| Compound | Symmetry | System | Method | Atomic volume [A^3/atom] | expt. |
|---|---|---|---|---|---|
| Ni1 Pd1 Si2 | Pmc2₁ | - | PET-MAD-S 1.6 (machine-learned potential) | 13.3 | - |
| ErSmFe17C2 | Cm | - | PBE | 12.6 | - |
| Al3 O6 Sc1 | R3 | -0.5% isotropic strain within the (0001) plane | rigid-ion Morse (force field) | 9.2 | - |
| fluorite-type CoSi₂ | - | -0.8% isotropic strain within the (001) plane | vdW-DF2 | 13.7 | unstrained CoSi2 (Fm-3m): volume 12.87 Å³/atom (diffraction) |
| SiSn | Pm-3m | - | PBEsol | 20.5 | - |
| Hf3ZrO8 | I-42m | -1.5% biaxial strain in the (100) plane | PBEsol | 10.6 | - |
| As4 Cs1 Fe4 Rb1 | Cmmm | - | PET-OMat-S (machine-learned potential) | 21.8 | - |
| Cd1 La1 Ni1 | Pnma | - | PBE | 22.3 | - |